## monoclinic Ta₂Zn₃O₈ (C2/c, #15), Ga on the Zn site (Ga_Zn) (site 2 of 2), 1-in-6 replacement
r2SCAN+D3(BJ)-ATM results
substitutional energy: 1.36 eV

## monoclinic TiSrO₃ (P2₁/m, #11), (010) slab, 3.8 Å thick film
HSE06 results
valence band maximum below the vacuum level: 6.24 eV
experimental value: TiSrO3 (cubic perovskite, Pm-3m): ionisation energy 7.5 eV ((001) face, photoelectron spectroscopy)

## orthorhombic Ag₄PdNi₃Mg (Imm2, #44)
EAM (force field) results
bulk elastic modulus: 113 GPa

## TiMnGaC (P63mc), (10-10) surface, 5.1 Å film
MACE-MPA-0 (machine-learned potential) results
surface formation energy: 2.21 J m-2

## Ba2Cu3O4Br2 (Fmmm)
PBEsol results
lattice constant a: 7.767 Å
unit cell dimension b: 7.772 Å
unit cell dimension c: 14.68 Å

## B2 InRh, Si on the In site (Si_In), 6.25% Si doping
r2SCAN results
lattice constant a: 3.191 Å
average distance from the impurity site to the 8 nearest atoms: 2.598 Å
ΔV/V (per-atom volumes): -1.207 %

## tetragonal Ni₄ZrHf₂As₄ (I-42m, #121)
PBEsol+DMFT results
calculated E_gap: 0.43 eV

## monoclinic Sc₃As₂S (C2/c, #15)
PET-OMat-S (machine-learned potential) results
Voigt–Reuss–Hill shear modulus: 55.68 GPa
VRH-averaged elastic modulus E: 137.7 GPa
Γ-point frequency of the computational cell's topmost phonon branch: 266.2 cm⁻¹
Poisson's ratio (Hill): 0.237
longitudinal sound velocity vl (polycrystalline): 6.029 km s⁻¹
transverse sound velocity vt of the polycrystalline aggregate: 3.541 km s⁻¹

## monoclinic Pt₂VSSe₅ (Cm, #8), nanosheet, 1 ML
r2SCAN+D3(BJ) results
remark: doubtful
valence band maximum below the vacuum level: 5.60 eV

## rhombohedral TlAgNa₂F₆ (R3, #146), neutral Tl vacancy (V_Tl), periodic cell with 40 atoms
SOGGA results
net spin magnetic moment per cell: 2.934 μB
highest spin magnetic moment among all atomic sites: 0.532 μB

## Si2GeN4 (P21/m)
rSCAN results
remark: doubtful: it includes the strain energy of another functional's geometry
formation enthalpy: -0.96 eV per atom

## cubic MgO₂ (Pa-3, #205), Ag on the Mg site (Ag_Mg), 1-in-16 replacement
PBEsol results
substitutional energy: 6.38 eV

## CsCl-type AlIr, Pt on the Al site (Pt_Al), 1-in-16 replacement
optB88-vdW results
remark: doubtful: it includes the strain energy of another functional's geometry
substitutional energy: 2.68 eV

## Zr2RhAu6 (C2/m), (100) surface, 12.0 Å film
HSE06 results
work function: 4.34 eV

## triclinic RuLaBa₂O₆ (P-1, #2), Zr on the La site (Zr_La), 1-in-4 replacement
PET-OMat-S+D3(BJ) (machine-learned potential) results
remark: not the ground state
substitutional energy: -1.14 eV

## monoclinic VNb₂C₂ (C2/m, #12), (001) slab, 11.0 Å thick film
PBEsol results
calculated E_gap: 0.00 eV

## monoclinic Mo₅V₂ (C2/m, #12)
BEEF-vdW results
remark: doubtful: it includes the strain energy of another functional's geometry
formation enthalpy: -0.10 eV per atom

## IrN2 (P21/c)
HSE06 results
calculated largest gap near EF: 1.152 eV
calculated HOMO-LUMO energy gap ΔEHL: 1.152 eV

## hexagonal AlLaGe (P6₃/mmc, #194)
HSE06 results
density of electronic states g(E) within roughly 0.4 eV on either side of the Fermi level: 0.302 states/eV per atom

## rhombohedral Sc₂NO (R-3m, #166), Lu on the Sc site (Lu_Sc), 1-in-26 replacement
r2SCAN+SOC results
substitutional energy: 0.53 eV

## MoVSe4 (Pmma), Bi substituting for Se (next to 1 Mo and 2 V), 1 in 16
r2SCAN+rVV10 results
density of electronic states g(E) within roughly 0.4 eV on either side of the Fermi level: 0.381 states/eV per atom
spin polarisation of the electronic states near the Fermi level: -21.10 %
net spin magnetic moment per cell: 4.504 μB
highest spin magnetic moment among all atomic sites: 1.274 μB

## monoclinic Sn₅CdSe₆ (C2/m, #12)
HSE06 results
calculated lowest direct bandgap: 0.408 eV

## tetragonal CuAuTiHf (P4mm, #99), (110) slab, 6.9 Å thick film
LDA results
calculated E_gap: 0.00 eV

## Mn5Si3-type Zr₅Si₃, Ga on the Si site (Ga_Si), 1-in-12 replacement
HISS results
density of electronic states g(E) within roughly 0.4 eV on either side of the Fermi level: 0.352 states/eV per atom